Computed values

According to PBE, LaYN₂ (space group C2/m) (+1.5% shear strain between [010] and [001]) has a strain energy of 1.007 meV atom⁻¹ and a τ of 1.281 GPa.

At the LDA level, Mo2Se3Te (space group P3m1) (+1% biaxial strain in the (0001) plane, other dimensions held) shows a calculated minimum direct energy gap of 1.021 eV. In the lab, Mo2Se3Te (alloy, P63/mmc) shows an optical gap of 1.42 eV (1 layer, photoluminescence peak).